Simulation summary

GW (G0W0 from HSE06) run on Ga6Se5S [P3m1] finished: theoretical band gap = 2.36 eV
HSE06 run on ZnCdSe2 [Cm], at 1 GPa finished: theoretical band gap = 1.84 eV; vs measured: ZnCdSe2 (alloy, F-43m) at ambient pressure: band gap = 2.1 eV (experimental value quoted from Adachi's 2009 compilation)
HSE06 run on MgGeO3 ilmenite finished: theoretical band gap = 5.78 eV; vs measured: MgGeO3 (Pbca): optical gap = 5.68 eV (polycrystal, 295 K, diffuse reflectance)
PBEsol run on ZnAlPSe [R3m] finished: theoretical band gap = 1.98 eV
BEEF-vdW run on TeOSe [P2_1/m] (remark: doubtful: it relaxed to a cell whose proportions differ from the given one's by over 8%) finished: theoretical band gap = 1.55 eV
HSE06 run on CsClF6 [R-3m], -1% uniaxial strain parallel to [11-20] finished: theoretical band gap = 4.63 eV
GFN1-xTB (tight binding) run on ordered Si0.5Ge0.5 [P-4m2] (remark: doubtful: the gap is so narrow that the bands may be crossed or inverted) finished: theoretical band gap = 0.12 eV; vs measured: Si0.5Ge0.5 (alloy, amorphous): optical gap = 1.45 eV (film, hydrogenated a-Si,Ge:H, about 50 at.% Ge, glow discharge, Tauc plot)
HSE06 run on LiZrPdIn [F-43m] finished: theoretical band gap = 0.83 eV
HISS run on Pt9CdIn2 [P-3m1] finished: theoretical band gap = 0.00 eV
M06 run on ScInAl2N4 [P2/m], +1% biaxial strain in the (001) plane finished: theoretical band gap = 3.82 eV
PBEsol run on Cs2Al2P2S [C2/m] finished: theoretical band gap = 1.73 eV
HSE06 run on Cu2GaBO4 [I-4] (remark: doubtful) finished: theoretical band gap = 1.61 eV
PBEsol0 run on CaZrO3 [R3c] finished: theoretical band gap = 6.84 eV
PBEsol+DMFT run on NbAu4 [I4/m], -0.8% uniaxial strain parallel to [001] finished: theoretical band gap = 0.00 eV
HSE06 run on CrMo3Ru2 [R-3m], +2.4% biaxial strain in the (11-20) plane finished: theoretical band gap = 0.00 eV
OFR2 run on ZnYScAl [F-43m] finished: theoretical band gap = 0.00 eV